DFT results

Formula	Space group	Functional	Result	experimental value
GaTe	R-3m	HSE06+D3(BJ)	volume 29 Å³ per atom	GaTe (C2/m): volume 29.94 Å³/atom (diffraction)
Ba2CuNi3P8	P-4m2	PBEsol	density of states within about 0.4 eV of the Fermi level 0.317 states/eV per atom; energy of mixing from BaNi2P4 and BaCu2P4 in the I4/mmm structure -3.941 meV/atom	-